First-principles data

Compound  Space group  System  Functional  Remark  Result  experiment
VTiTbN4  Pna2_1, no. 33  -  r²SCAN+rVV10  4f levels left out  computed minimum direct band gap 2.03 eV  -
TcSnBa2O6  P4/mmm, no. 123  -  r²SCANh  -  computed minimum direct band gap 1.63 eV; theoretical density 7.22 g/cm³; energy relative to competing phases 7 meV atom⁻¹  -
ZnLa2SrO5  I4/mcm, no. 140  -  r2SCAN  -  computed minimum direct band gap 3.99 eV  -
Se  P-3m1  no spin  r²SCAN+rVV10  -  computed minimum direct band gap 0.53 eV  Se (P3221): smallest direct gap = 1.95 eV (at an unstated temperature)
Zr2InSiN5  C2/c, no. 15  -  r2SCAN  -  computed minimum direct band gap 1.87 eV  -
Cs2Fe2HfO11P2  R32, no. 155  -  HSE06  -  computed minimum direct band gap 4.55 eV; theoretical density 4.43 g/cm³; energy relative to competing phases 30 meV atom⁻¹  -
ordered Sn0.25Si0.75  P1, no. 1  -  r2SCAN  -  computed minimum direct band gap 0.24 eV  -
TiCsF5  Pnma, no. 62  -  HSE06  -  computed minimum direct band gap 6.61 eV  -
AlScMnO4  R3m, no. 160  -  r²SCAN+U  -  computed minimum direct band gap 3.04 eV  -
MgBaTe2  I4/mcm, no. 140  -  HSE06  -  computed minimum direct band gap 1.97 eV  -
Be3SiB2  P31  -  r2SCAN  -  computed minimum direct band gap 0.56 eV  -
CdAg2GeO4  P4/nbm, no. 125  -  r2SCAN  -  computed minimum direct band gap 0.28 eV  -
Rb2PdCr2Te4  Fmmm  -  HSE06  -  computed minimum direct band gap 1.40 eV  -
CaCu3HfTc3O12  R-3  -  HSE06  -  computed minimum direct band gap 2.44 eV; theoretical density 6.90 g/cm³; energy relative to competing phases 13 meV atom⁻¹  -
NiRh2O4  I41md  -  r²SCAN+U  -  computed minimum direct band gap 1.13 eV  -
LiHf2O6B  P2_1/c, no. 14  -  r2SCAN  -  computed minimum direct band gap 4.31 eV  -